Computed values

formula; space group; case; observed; functional; remark; result
δ-MgB2H8; -; -0.5% biaxial strain parallel to (100); -; GGA-PBEsol; -; effective mass of electrons 0.61 m₀
CdZnO2; P3m1; -; -; HSE; -; calculated band gap 1.5 eV
Li2AlGa2As; P3m1; +1.5% biaxial strain parallel to (10-10); -; GGA-PBEsol; -; volume 18 A^3/atom
PbSrHf2O6; Fm-3m; -; -; PBE0@PBE; -; calculated band gap 5.3 eV
ScPb2SbO6; Imm2; -; -; GGA-PBE; -; effective mass of electrons 0.38 m₀
Pb2CdSeTe2; I4mm; -; -; DFT-LDA; doubtful; D(E) averaged from about 0.2 eV below to about 0.2 eV above EF 0.089 states/eV per atom
TiNiSi2; P4/mmm; -; -; GGA-PBEsol; -; "D(E) averaged from about 0.2 eV below to about 0.2 eV above EF 0.468 states/eV per atom; Voigt–Reuss–Hill shear modulus 53.25 GPa; E_Hill 144.7 GPa; elastic constant C11 215.1 GPa; elastic constant C12 174.5 GPa; elastic constant C13 118.4 GPa"
Sr3MgPtO6; R-3c; -; volume 13.56 Å³/atom (293 K, diffraction); DFT-LDA; -; volume 13 A^3/atom